Computed values

Germanium at the indium position in In1 Ir8 La3 (space group R3m) (1-in-4 replacement) was studied in r2SCAN meta-GGA, where its length of lattice vector a equals 5.440 Å, its c equals 26.26 Å, its mean dopant–neighbour distance over the 16 closest atoms equals 3.259 Å and its volumetric strain based on volume per atom equals 0.255 %.
Br1 Cl6 Cs2 Cu1 (space group I4/mmm) was studied in PET-OMAD-S (machine-learned potential) (remark: without LO-TO splitting), where its highest phonon wavenumber at q = 0 (without LO–TO splitting) equals 371 cm^-1.
Br6 Cs2 Ge1 (space group Fm-3m) was studied in HSE03, where its theoretical minimum direct band gap equals 1.950 eV.
Within HSE06 hybrid DFT, the neutral boron vacancy (site 1 of 4) in B2 N1 P1 (space group R3m) (32-atom host supercell) is found to have a theoretical largest energy gap near the Fermi level of 0.566 eV and a theoretical energy of the lowest unoccupied state relative to the highest occupied state of 0.000 eV.
Within HSE03, Ca substituting for Ta (site 1 of 2) in TaIr (space group Pmma) (1 in 12) is found to have a DOS within ~0.4 eV of EF of 0.637 states/eV per atom.
Within HSE06 hybrid DFT, a (11-20) slab of Au1 Ga1 N2 Zr4 (space group P-6m2) (4.9 Å thick) is found to have a theoretical VBM–CBM gap of 0.00 eV.
Within WC, the neutral magnesium vacancy (site 2 of 2) in Au1 Mg2 (space group Pnma) (magnesium-rich, 24 atoms/cell) (remark: doubtful: it includes the strain energy of another functional's geometry) is found to have an energy of formation of 1.55 eV.
Sulfur at the tellurium position in Pt2 Se5 Ta1 Te1 (space group Cm) (1-in-6 replacement) was studied in SG4 (remark: doubtful: the cells may differ in a second way, such as a distortion that only some of them made, so their differences needn't come from the stated change), where its DOS within ~0.4 eV of EF equals 0.260 states/eV per atom.
Within DFT-LDA, Mg1 Rh2 W1 (space group P4/mmm) is found to have a formation energy per atom of -0.35 eV/atom.
Within MGGAC, ordered Sc2Si0.5Ge0.5O5 (space group I-4m2) is found to have an electron band mass of 0.74 m0.
Within GGA-PBEsol, As1 Ba6 Br4 Cl2 Sb1 (space group I4/mmm) is found to have an orientationally averaged effective hole mass (harmonic average) of 0.287 m0 and a ΔE_mix vs. P4/mmm Ba3AsClBr2 and P4/mmm Ba3SbClBr2 of -2.719 meV atom⁻¹.
Within r2SCAN meta-GGA, lithium at the palladium position in Al2 Pd1 (space group Pnma) (1-in-8 replacement) is found to have a DOS within ~0.4 eV of EF of 0.231 states/eV per atom.
Neutral selenium on the sulfur site in ordered PbS0.375Se0.125Te0.5 (space group R-3m) (32-atom host supercell) was studied in r2SCAN meta-GGA, where its mean outward NN displacement Δr around the defect equals 0.054 Å and its maximum host-atom displacement equals 0.056 Å.
Within vdW-DF-cx+SOC, L12 CoPt3 is found to have a net spin moment of 0.68 μ_B/atom. In experiments on it, the saturation moment per atom is 0.7 μB.
Pb substituting for Ga in La4GaSn3 (space group Pmm2) (1 in 4) was studied in HSE06 hybrid DFT, where its DOS within ~0.4 eV of EF equals 0.632 states/eV per atom.
The (100) surface of Pb7S5Se2 (space group P-1) (8.2 Å film) was studied in SG4, where its ionization energy equals 4.59 eV.